Computed values

Crystal & Symmetry & System & Functional & Result & experimental value \\
\hline
delafossite CuScO$_{2}$ & R$\bar{3}$m, no. 166 & - & PBEsol0 & calculated max. energy gap near E$_{F}$ 4.324 eV; calculated highest occupied to lowest unoccupied eigenvalue gap 4.324 eV & optical gap = 3.88 eV (3-layer polytype, powder, UV-vis absorption spectra) \\
Al$_{3}$Fe$_{4}$ & - & slab cut parallel to the (001) plane, parent-cubic {100} orientation, thickness of about 10 Å, with replacement of the outermost aluminum by silicon & PBEsol+SOC & electron work function 4.48 eV & - \\